DFT results

PBE run on Pb3IF5 (space group Cmcm) finished: E_f = -2.04 eV per atom
PBEsol run on Cu4BaKO4 (space group I-4m2, tetragonal) finished: ρ = 5.13 g cm⁻³, DOS at the Fermi level = 0.71 per eV per atom
PBE run on Al2Re4Ce (space group Cmmm, orthorhombic) finished: cell volume per atom = 18.3 Å³ per atom
r2SCAN run on Al2Be3Si5C8 (space group R3m, rhombohedral) finished: net magnetization = 0.00 μB per atom
r2SCAN run on ThMnCoP2 (space group I4/mmm) finished: net magnetization = 0.00 μB per atom
r2SCAN run on Ta5Si3C (space group P6_3/mcm, hexagonal) finished: E_f = -0.64 eV per atom
r2SCAN run on HgCs2Te (space group Fm-3m, cubic) finished: ρ = 5.42 g cm⁻³, energy relative to competing phases = 5 meV/atom, E_coh per atom = 1.95 eV per atom
HSE06 run on chalcopyrite BeGeAs2 finished: theoretical band gap Eg = 1.28 eV
r2SCAN+rVV10 run on RuCl2F2 (space group P2_1/c, monoclinic) finished: spin polarisation of the current along its most favourable direction = 0.0 %, max. AM spin splitting = 0.00 eV, average altermagnetic (AM) splitting of opposite-spin bands = 0.000 eV, altermagnetic (AM) stabilisation energy ΔE = min(E_non-AM) − min(EAM) = -8.0 meV per magnetic atom
r2SCAN+U run on Fe3CrO6 (space group C2) finished: ρ = 4.87 g cm⁻³, energy relative to competing phases = 50 meV/atom
r2SCAN+U+rVV10 run on Ti2O3 (space group C2/c) finished: E_f = -3.15 eV per atom [observed: Ti2O3 (s-A (low-temperature), R-3c): formation enthalpy = -1520.8 kJ/mol (298 K)]
r2SCAN+D4 run on SbSBr (space group P3m1) finished: cell volume per atom = 28.5 Å³ per atom [observed: SbSBr (Pnma): volume = 26.75 Å³/atom (diffraction)]